DFT results

formula & space group & functional & remark & result & observed \\
\hline
lithium niobate-type magnesium titanate & - & rigid-ion Morse (force field) & - & elastic stiffness coefficient c44 97.95 GPa; Poisson's ratio from the Hill-averaged bulk and shear moduli 0.274; speed of sound (longitudinal, polycrystalline) 9.266 km s⁻¹; vt (polycrystal) 5.170 km s⁻¹; elastic Debye temperature θD 788.1 K & MgTiO3 (R-3): Debye temperature 687 K (from elastic constants, from the density and sound velocities measured by Liebermann); MgTiO3 (ilmenite structure, R-3): longitudinal speed of sound 8.38 km/s (polycrystal), transverse speed of sound 4.49 km/s (polycrystal) \\
hexagonal NiFe₂Mn & P6̄m2 & PET-OMat-S (machine-learned potential) & - & elastic stiffness coefficient c44 91.11 GPa; Poisson's ratio from the Hill-averaged bulk and shear moduli 0.194; speed of sound (longitudinal, polycrystalline) 5.627 km s⁻¹; vt (polycrystal) 3.467 km s⁻¹; elastic Debye temperature θD 519.9 K & - \\
hexagonal Zn₃PtSc₃Si₂ & P6̄2m & MACE-MPA-0 (machine-learned potential) & - & elastic stiffness coefficient c44 72.06 GPa; Poisson's ratio from the Hill-averaged bulk and shear moduli 0.241; speed of sound (longitudinal, polycrystalline) 5.043 km s⁻¹; vt (polycrystal) 2.944 km s⁻¹; elastic Debye temperature θD 377.9 K & - \\
tetragonal YbHCl & P4/nmm & HSE & - & elastic stiffness coefficient c44 34.13 GPa; Poisson's ratio from the Hill-averaged bulk and shear moduli 0.240; speed of sound (longitudinal, polycrystalline) 3.366 km s⁻¹; vt (polycrystal) 1.969 km s⁻¹; elastic Debye temperature θD 252.5 K & - \\
tetragonal NiRu₄V₃ & I4/mmm & SevenNet-l3i5 (machine-learned potential) & - & elastic stiffness coefficient c44 70.23 GPa; Poisson's ratio from the Hill-averaged bulk and shear moduli 0.379; speed of sound (longitudinal, polycrystalline) 5.824 km s⁻¹; vt (polycrystal) 2.570 km s⁻¹; elastic Debye temperature θD 364.0 K & - \\
HfZrMoIr & F-43m & GGA-PBEsol & - & elastic stiffness coefficient c44 76.11 GPa; Poisson's ratio from the Hill-averaged bulk and shear moduli 0.307; speed of sound (longitudinal, polycrystalline) 4.868 km s⁻¹; vt (polycrystal) 2.568 km s⁻¹; elastic Debye temperature θD 330.8 K & - \\
tetragonal Cu₂LaMg₆ & P4/mmm & SevenNet-l3i5 (machine-learned potential) & - & elastic stiffness coefficient c44 15.78 GPa; Poisson's ratio from the Hill-averaged bulk and shear moduli 0.360 & - \\
tetragonal AlMg₂NaSe₄ & I4̄2m & GGA-PBEsol & - & elastic stiffness coefficient c44 20.55 GPa; maximum phonon frequency at Γ (simulation cell) 359.8 cm^-1; Poisson's ratio from the Hill-averaged bulk and shear moduli 0.366; speed of sound (longitudinal, polycrystalline) 4.038 km s⁻¹; vt (polycrystal) 1.858 km s⁻¹; elastic Debye temperature θD 210.1 K & - \\
tetragonal ZnCsAs & P4/nmm & GGA-PBEsol & - & elastic stiffness coefficient c44 11.35 GPa; Poisson's ratio from the Hill-averaged bulk and shear moduli 0.184; speed of sound (longitudinal, polycrystalline) 2.633 km s⁻¹; vt (polycrystal) 1.639 km s⁻¹; elastic Debye temperature θD 177.9 K & - \\
tetragonal NpLi₄O₅ & I4/m & MACE-MPA-0 (machine-learned potential) & - & elastic stiffness coefficient c44 66.73 GPa; Poisson's ratio from the Hill-averaged bulk and shear moduli 0.225; speed of sound (longitudinal, polycrystalline) 5.217 km s⁻¹; vt (polycrystal) 3.106 km s⁻¹; elastic Debye temperature θD 471.5 K & - \\
rhombohedral NiFe₄Mn₂ & R3̄m & MEAM (force field) & - & elastic stiffness coefficient c44 37.61 GPa; Poisson's ratio from the Hill-averaged bulk and shear moduli 0.370; speed of sound (longitudinal, polycrystalline) 5.358 km s⁻¹; vt (polycrystal) 2.433 km s⁻¹; elastic Debye temperature θD 358.3 K & - \\
hexagonal AlRuTi₄N₂ & P6̄m2 & PET-OMAD-S (machine-learned potential) & - & elastic stiffness coefficient c44 35.57 GPa; Poisson's ratio from the Hill-averaged bulk and shear moduli 0.330 & - \\
NaCdPS4 & I-4 & MACE-MPA-0 (machine-learned potential) & - & elastic stiffness coefficient c44 6.39 GPa; Poisson's ratio from the Hill-averaged bulk and shear moduli 0.393; speed of sound (longitudinal, polycrystalline) 3.471 km s⁻¹; vt (polycrystal) 1.457 km s⁻¹; elastic Debye temperature θD 163.7 K & - \\
MgPt4Pd4 & I4/mmm & MACE-MPA-0 (machine-learned potential) & - & elastic stiffness coefficient c44 96.83 GPa; Poisson's ratio from the Hill-averaged bulk and shear moduli 0.343; speed of sound (longitudinal, polycrystalline) 4.205 km s⁻¹; vt (polycrystal) 2.054 km s⁻¹; elastic Debye temperature θD 275.6 K & - \\
Co6BPb2 & Fm-3m & GGA-PBEsol & - & elastic stiffness coefficient c44 92.41 GPa; maximum atom-resolved spin moment 0.544 μB; Poisson's ratio from the Hill-averaged bulk and shear moduli 0.318; speed of sound (longitudinal, polycrystalline) 5.028 km s⁻¹; vt (polycrystal) 2.598 km s⁻¹; elastic Debye temperature θD 377.3 K & - \\
tetragonal In₂ZrSc₉ & P4/mmm & PET-OMAD-S (machine-learned potential) & - & elastic stiffness coefficient c44 48.46 GPa; Poisson's ratio from the Hill-averaged bulk and shear moduli 0.232 & - \\
cubic NiFe₄Hf & F4̄3m & r²SCAN & - & elastic stiffness coefficient c44 93.15 GPa; maximum atom-resolved spin moment 2.536 μB; excess enthalpy over a mechanical mixture of F4̄3m HfFe₅ and F4̄3m HfNi₅ 121.0 meV/atom; Poisson's ratio from the Hill-averaged bulk and shear moduli 0.287; speed of sound (longitudinal, polycrystalline) 5.256 km s⁻¹; vt (polycrystal) 2.872 km s⁻¹ & - \\
MgLaAu2Zn2 & P-3m1 & MACE-MPA-0 (machine-learned potential) & - & elastic stiffness coefficient c44 21.40 GPa; Poisson's ratio from the Hill-averaged bulk and shear moduli 0.334; speed of sound (longitudinal, polycrystalline) 3.363 km s⁻¹; vt (polycrystal) 1.680 km s⁻¹; elastic Debye temperature θD 203.4 K & - \\
CsRhSe2 & R3m & MACE-MPA-0 (machine-learned potential) & - & elastic stiffness coefficient c44 19.37 GPa; Poisson's ratio from the Hill-averaged bulk and shear moduli 0.298; speed of sound (longitudinal, polycrystalline) 3.696 km s⁻¹; vt (polycrystal) 1.982 km s⁻¹; elastic Debye temperature θD 220.9 K & - \\
tetragonal Ru₃NbTaTi & P4mm & PET-MAD-S 1.6 (machine-learned potential) & - & elastic stiffness coefficient c44 75.38 GPa; Poisson's ratio from the Hill-averaged bulk and shear moduli 0.340; speed of sound (longitudinal, polycrystalline) 4.882 km s⁻¹; vt (polycrystal) 2.403 km s⁻¹; elastic Debye temperature θD 322.4 K & - \\
tetragonal Ga₃VNb₄ & I4/mcm & MACE-MPA-0 (machine-learned potential) & - & elastic stiffness coefficient c44 63.47 GPa; Poisson's ratio from the Hill-averaged bulk and shear moduli 0.295; speed of sound (longitudinal, polycrystalline) 5.892 km s⁻¹; vt (polycrystal) 3.179 km s⁻¹; elastic Debye temperature θD 416.6 K & - \\
LaAgAl4Ge2 & R-3m & PET-OMat-S (machine-learned potential) & - & elastic stiffness coefficient c44 24.30 GPa; Poisson's ratio from the Hill-averaged bulk and shear moduli 0.329; speed of sound (longitudinal, polycrystalline) 4.716 km s⁻¹; vt (polycrystal) 2.382 km s⁻¹; elastic Debye temperature θD 287.0 K & - \\
rhombohedral Co₂Mn₃Te₆ & R3̄ & r²SCAN & doubtful & elastic stiffness coefficient c44 28.59 GPa; maximum phonon frequency at Γ (simulation cell) 178.9 cm^-1; Poisson's ratio from the Hill-averaged bulk and shear moduli 0.310; speed of sound (longitudinal, polycrystalline) 3.686 km s⁻¹; vt (polycrystal) 1.936 km s⁻¹; elastic Debye temperature θD 226.8 K & - \\
LaZn3Si & I4mm & MACE-MPA-0 (machine-learned potential) & - & elastic stiffness coefficient c44 59.41 GPa; Poisson's ratio from the Hill-averaged bulk and shear moduli 0.247; speed of sound (longitudinal, polycrystalline) 4.656 km s⁻¹; vt (polycrystal) 2.697 km s⁻¹; elastic Debye temperature θD 332.7 K & - \\
trigonal ordered Mg₀.₅Zn₀.₅Se & P3m1 & PET-OMat-S+D3(BJ) (machine-learned potential) & - & elastic stiffness coefficient c44 14.46 GPa; Poisson's ratio from the Hill-averaged bulk and shear moduli 0.346 & - \\
tetragonal ordered CdS₀.₅Se₀.₅ & I4̄2d & PET-OMat-S+D3(BJ) (machine-learned potential) & - & elastic stiffness coefficient c44 22.76 GPa; Poisson's ratio from the Hill-averaged bulk and shear moduli 0.371; speed of sound (longitudinal, polycrystalline) 3.784 km s⁻¹; vt (polycrystal) 1.714 km s⁻¹; elastic Debye temperature θD 192.0 K & - \\
Cs4BeP2 & R-3m & PBE0+SOC & - & elastic stiffness coefficient c44 4.97 GPa; Poisson's ratio from the Hill-averaged bulk and shear moduli 0.301; speed of sound (longitudinal, polycrystalline) 2.605 km s⁻¹; vt (polycrystal) 1.389 km s⁻¹; elastic Debye temperature θD 134.2 K & - \\
Ni9Hf4Ti5 & P31m & MACE-MPA-0 (machine-learned potential) & - & elastic stiffness coefficient c44 34.20 GPa; maximum phonon frequency at Γ (simulation cell) 223.8 cm^-1; excess enthalpy over a mechanical mixture of P31m NiTi and P31m NiHf 5.050 meV/atom; Poisson's ratio from the Hill-averaged bulk and shear moduli 0.396; speed of sound (longitudinal, polycrystalline) 4.321 km s⁻¹; vt (polycrystal) 1.790 km s⁻¹ & - \\
tetragonal Au₅Ba₂Sb₂As & P4̄m2 & PET-OMat-S (machine-learned potential) & - & elastic stiffness coefficient c44 7.08 GPa; maximum phonon frequency at Γ (simulation cell) 142.1 cm^-1; Poisson's ratio from the Hill-averaged bulk and shear moduli 0.412; speed of sound (longitudinal, polycrystalline) 2.715 km s⁻¹; vt (polycrystal) 1.052 km s⁻¹; elastic Debye temperature θD 118.5 K & - \\
hexagonal SnSc₂N & P6₃/mmc & PET-OMat-S (machine-learned potential) & - & elastic stiffness coefficient c44 62.88 GPa; Poisson's ratio from the Hill-averaged bulk and shear moduli 0.227; speed of sound (longitudinal, polycrystalline) 6.039 km s⁻¹; vt (polycrystal) 3.587 km s⁻¹; elastic Debye temperature θD 458.2 K & - \\
tetragonal RuY₂Ca & P4/mmm & PET-MAD-S 1.6 (machine-learned potential) & - & elastic stiffness coefficient c44 17.43 GPa; Poisson's ratio from the Hill-averaged bulk and shear moduli 0.291; speed of sound (longitudinal, polycrystalline) 3.802 km s⁻¹; vt (polycrystal) 2.064 km s⁻¹; elastic Debye temperature θD 224.4 K & - \\
tetragonal CrMo₄ & I4/m & PET-OMat-S (machine-learned potential) & - & elastic stiffness coefficient c44 87.43 GPa; Poisson's ratio from the Hill-averaged bulk and shear moduli 0.311; speed of sound (longitudinal, polycrystalline) 6.259 km s⁻¹; vt (polycrystal) 3.277 km s⁻¹; elastic Debye temperature θD 442.6 K & - \\